DFT results

[hybrid DFT (HSE06)] Y2ZnIn (space group P4/mmm), +2.4% uniaxial strain along [001] (remark: without LO-TO splitting): highest zone-center phonon frequency = 148 cm⁻¹
[MACE-MPA-0 (machine-learned potential)] B2AsN (space group P-4m2), +1.5% biaxial strain in the (001) plane (remark: doubtful: it relaxed to a cell whose proportions differ from the given one's by over 8%; without LO-TO splitting): highest zone-center phonon frequency = 770 cm⁻¹
[DFT-PBEsol] Ba2Nb2O7 (space group C2/m) (remark: without LO-TO splitting): highest zone-center phonon frequency = 880 cm⁻¹
[DFT-PBEsol] CdB2GeO6 (space group R-3) (remark: without LO-TO splitting): highest zone-center phonon frequency = 1226 cm⁻¹
[DFT (r2SCAN)] CdAlSiN3 (space group P2_1), -3% biaxial strain in the (100) plane (remark: without LO-TO splitting): highest zone-center phonon frequency = 946 cm⁻¹
[DFT (r2SCAN)] Cd3Hg2Zn3S8 (space group P3m1), at 1.5 GPa (remark: without LO-TO splitting): highest zone-center phonon frequency = 345 cm⁻¹
[DFT-PBEsol] β-HgS (space group F-43m), -0.5% uniaxial strain along [001] (remark: without LO-TO splitting): highest zone-center phonon frequency = 177 cm⁻¹ [experimental value: HgS (F-43m): highest zone-centre phonon 177 cm⁻¹ (film, optical spectra)]
[PET-MAD-S 1.6+D3(BJ) (machine-learned potential)] Ba2YAuO6 (space group Fm-3m) (remark: without LO-TO splitting): highest zone-center phonon frequency = 696 cm⁻¹